[r2SCANh] Pb4SnS5 [I4/mmm]: computed VBM–CBM gap = 0.5 eV [experimental value: Pb0.8Sn0.2S (alloy, Pnma): band gap 1.22 eV (295 K, diffuse reflectance)]
[HSE06] GeTe2 [P2_1/c]: computed VBM–CBM gap = 0.5 eV [experimental value: GeTe2 (cubic): optical gap 0.7 eV (film, annealed at 200 °C, crystallised, some Te-Te bonds, Tauc plot)]
[HSE06] TiMnCa2O6 [P2_1/c]: computed VBM–CBM gap = 3.2 eV
[HSE06] WBi2O6 [C2/m]: computed VBM–CBM gap = 3.1 eV